Simulation summary

In experiments on Al0.75Ga0.25N (alloy, wurtzite, P63mc), the band gap is 5.25 eV (film, 300 K, deep-UV photoluminescence). RS-DDH gives GaAl₃N₄ (space group R3m) a calculated smallest direct gap of 4.967 eV. HSE12 gives GaAl2P2Sb (space group I-4m2) (at 2 GPa) a calculated smallest direct gap of 1.973 eV. HSE06 gives Ca3NF3 (space group P21/m) a calculated smallest direct gap of 3.419 eV. GW (G₀W₀@r2SCAN) gives ScGaAl₂O₆ (space group R3m) a calculated smallest direct gap of 5.486 eV.